{"formula": "Y2Cr2B3", "sg": "C2/m, #12", "case": "using the Y2Cr2C3 cell parameters", "xc": "HSEsol", "calculated band gap [eV]": 0.00}
{"formula": "Mg2ZnBN3", "sg": "P63/mmc, #194", "xc": "TM", "calculated band gap [eV]": 0.86}
{"formula": "YBO3", "sg": "R-3c", "xc": "DFT (PBEsol)", "calculated band gap [eV]": 5.16}
{"formula": "Ir2PtAl3", "sg": "Cmmm, #65", "xc": "HISS", "calculated band gap [eV]": 0.00}
{"formula": "SnSe", "sg": "Cmcm", "case": "on the lattice of PbSe", "xc": "r2SCAN meta-GGA", "calculated band gap [eV]": 0.71, "experiment": "unstrained SnSe (orthorhombic layered (GeS type), Pnma): band gap 0.8 eV (single crystal, 300 K, optical reflectance)"}
{"formula": "BaPbTi2O6", "sg": "Amm2, #38", "case": "uniaxial strain ∥ [010]: +0.8%", "xc": "HSE03", "calculated band gap [eV]": 3.39}
{"formula": "GeI3", "sg": "R-3", "case": "on the lattice of SiI3", "xc": "revPBE0", "calculated band gap [eV]": 3.61}
{"formula": "C18H4Cl4As4S4", "sg": "P-1, #2", "case": "uniaxial strain ∥ [001]: -3%", "xc": "r²SCAN+D3(BJ)", "calculated band gap [eV]": 0.90}
{"formula": "B2 FeAl", "xc": "v2-sregTM", "calculated band gap [eV]": 0.00, "experiment": "band gap 0 eV (metallic, no gap)"}
{"formula": "C10H34N4Li2O22P4", "sg": "P-1, #2", "xc": "DD-r²SCANH", "calculated band gap [eV]": 7.66}
{"formula": "IrSbTe", "sg": "Pmn21, #31", "xc": "PBE0-1/3", "calculated band gap [eV]": 1.60}
{"formula": "In2B4P3Sb3", "sg": "P3m1, #156", "xc": "DFT (PBEsol)", "calculated band gap [eV]": 0.00}
{"formula": "InBiSb2O8", "sg": "I-4, #82", "xc": "HSE06 hybrid DFT", "calculated band gap [eV]": 3.03}
{"formula": "MgCdZnHgTe4", "sg": "Pmm2, #25", "xc": "PBEsol+D3", "calculated band gap [eV]": 0.71}
{"formula": "Sr2CoVO6", "sg": "Fm-3m, #225", "xc": "vdW-DF3-opt2", "calculated band gap [eV]": 0.31}
{"formula": "Sr2SnO4", "sg": "P42/ncm", "case": "+0.5% uniaxial strain along [001]", "xc": "HSE06 hybrid DFT", "calculated band gap [eV]": 4.59, "experiment": "unstrained Sr2SnO4 (Cmce): optical gap 4.6 eV (roughly, at an unstated temperature, by optical absorption)"}